monoclinic Th2MnSe5 (C2/c) | r2SCAN+rVV10 | formation energy: -1.8 eV per atom
tetragonal Ti5Ge3 (I4/mcm) | r2SCAN | formation energy: -0.7 eV per atom [measured: Ti5Ge3 (P63/mcm): formation enthalpy -558.4 kJ/mol (powder, 298 K, Knudsen effusion mass spectrometry)]
orthorhombic Hf2CaTeO8 (Cmmm) | r2SCAN | formation energy: -2.8 eV per atom
rhombohedral Na8OI3Br3 (R-3m) | r2SCAN+rVV10 | formation energy: -1.5 eV per atom
tetragonal AuIr4La2Ge3 (P-4m2) | r2SCAN | formation energy: -0.7 eV per atom
monoclinic Ir2Co3 (P2/c) | r2SCAN | formation energy: 0.1 eV per atom
orthorhombic Pd6RhMg5 (Immm) | r2SCAN | formation energy: -0.6 eV per atom
rhombohedral Cm2H4Se (R-3m) | r2SCAN | formation energy: -1.0 eV per atom
Li2Ga7 (Cm) | r2SCAN | formation energy: -0.2 eV per atom
Y6FeAs2 (Pmc21) | r2SCAN | formation energy: -0.7 eV per atom
hexagonal Ta3CrSe8 (P-6m2) | r2SCAN+rVV10 | formation energy: -0.8 eV per atom
monoclinic Bi4Rh2Ba3 (C2/m) | r2SCAN+rVV10 | formation energy: -0.7 eV per atom